Calculated properties

We ran DFT-LDA on Mn$_3$Fe (Pm$\bar{3}$m, no. 221) and found that its formation energy is -0.05 eV per atom. When In$_2$GaTe$_3$ (P$\bar{3}$m1, no. 164) is calculated with DFT (PBE), the formation energy is -0.27 eV per atom. When a sheet of Bi4Sb2Te3S6 is calculated with r2SCAN meta-GGA (remark: doubtful: it includes the strain energy of another functional's geometry), the formation energy is -0.26 eV per atom. When ilmenite-type ZnTiO$_3$ (R$\bar{3}$, no. 148) is calculated with DFT-LDA (remark: doubtful: it includes the strain energy of another functional's geometry), the formation energy is -2.71 eV per atom. Experimentally, ZnTiO3 (R-3) has a formation enthalpy of -2.681 eV/atom (298 K). We ran DFT-LDA on ordered In$_{0.5}$Ga$_{0.5}$Se (Cm, no. 8) (remark: doubtful: it includes the strain energy of another functional's geometry) and found that its formation energy is -0.45 eV per atom. We ran SCAN on K$_4$Bi$_2$O$_5$ (Amm2, no. 38) (remark: doubtful: it includes the strain energy of another functional's geometry) and found that its formation energy is -1.37 eV per atom. We ran revPBE on ordered Na$_{0.5}$Li$_{0.5}$NbO$_3$ (R3, no. 146) (remark: doubtful: it includes the strain energy of another functional's geometry) and found that its formation energy is -2.46 eV per atom. We ran DFT-LDA on m-ZrO$_2$ and found that its formation energy is -3.84 eV per atom. In the lab, it shows a formation enthalpy of -1097.5 kJ/mol (baddeleyite, 298 K). We ran DFT (PBEsol) on Mg2Cd2SeTe3 (Cm) and found that its formation energy is -0.66 eV per atom. We ran RPBE on Al$_2$B$_4$P$_3$N$_3$ (C2, no. 5) (remark: doubtful: it includes the strain energy of another functional's geometry) and found that its formation energy is -0.23 eV per atom. When TaNO (C2/m) is calculated with r2SCAN meta-GGA (remark: doubtful: it includes the strain energy of another functional's geometry), the formation energy is -2.16 eV per atom. When Al6As2PSb3 (P31m) is calculated with DFT (PBE), the formation energy is -0.30 eV per atom. We ran SevenNet-l3i5 (machine-learned potential) on HfNb$_3$N$_4$ (Pm$\bar{3}$m, no. 221) and found that its formation energy is -1.15 eV per atom. We ran rVV10 on GeSb2Se2Te2 (Cm) and found that its formation energy is -0.16 eV per atom. We ran SevenNet-l3i5+D3(BJ) (machine-learned potential) on an isolated sheet of MgSn$_5$O$_6$ (Pmm2, no. 25) (thickness 1 layer) (remark: doubtful: it relaxed to a cell whose proportions differ from the given one's by over 8%) and found that its formation energy is -1.42 eV per atom. When CaBAs (C2/m, no. 12) is calculated with DFT (PBEsol), the formation energy is 0.24 eV per atom. We ran DFT (PBEsol) on Ge$_6$Se$_7$S$_5$ (P1, no. 1) and found that its formation energy is -0.27 eV per atom. When Ni$_3$In$_2$Bi$_2$ (C2/m, no. 12) is calculated with SevenNet-l3i5 (machine-learned potential), the formation energy is -0.07 eV per atom. When CaZn$_2$Sb$_2$ (P$\bar{3}$m1, no. 164) is calculated with SevenNet-l3i5 (machine-learned potential), the formation energy is -0.45 eV per atom. We ran DFT (PBE) on TlGaSeTe (Fmmm, no. 69) (remark: doubtful: it includes the strain energy of another functional's geometry) and found that its formation energy is -0.44 eV per atom. We ran PET-MAD-S 1.6+D3(BJ) (machine-learned potential) on Zn5Se2Te3 (R3m) and found that its formation energy is -0.66 eV per atom. We ran RPBE on ordered InAl$_{0.5}$Ga$_{0.5}$O$_3$ (R3, no. 146) (remark: doubtful: it includes the strain energy of another functional's geometry) and found that its formation energy is -1.72 eV per atom. We ran SevenNet-l3i5+D3(BJ) (machine-learned potential) on an isolated sheet of ordered CdI$_{1.5}$Cl$_{0.5}$ (R$\bar{3}$m, no. 166) (thickness 1 layer) and found that its formation energy is -0.87 eV per atom. When Ni2GeSi (Pmc21) is calculated with DFT (PBEsol) (remark: doubtful: it includes the strain energy of another functional's geometry), the formation energy is -0.46 eV per atom. We ran DFT (PBEsol) on Ba$_2$Cl$_3$F (Pmc2$_1$, no. 26) and found that its formation energy is -2.95 eV per atom. When LaRhGe$_3$ (I4mm, no. 107) is calculated with DFT (PBEsol), the formation energy is -0.82 eV per atom. When MnP-type PtSi is calculated with MACE-MPA-0 (machine-learned potential), the formation energy is -0.69 eV per atom. Experiment gives it a formation enthalpy of -120 kJ/mol, or -0.62 eV/atom (298.15 K). We ran DFT (PBEsol) on wolframite-type ScTaO4 (P2/c) (remark: doubtful: it includes the strain energy of another functional's geometry) and found that its formation energy is -3.27 eV per atom. We ran DFT-LDA on TiW2TaSi4 (Pmm2) (remark: doubtful: it includes the strain energy of another functional's geometry) and found that its formation energy is -0.27 eV per atom. We ran rev-vdW-DF2 on GeBiSbTe4 (R3m) and found that its formation energy is -0.14 eV per atom. We ran PBE+D3 on ZnGeAsP (I2$_1$2$_1$2$_1$, no. 24) and found that its formation energy is -0.16 eV per atom. We ran DFT-LDA on Fe$_2$Ni$_3$ (C2/m, no. 12) and found that its formation energy is -0.01 eV per atom.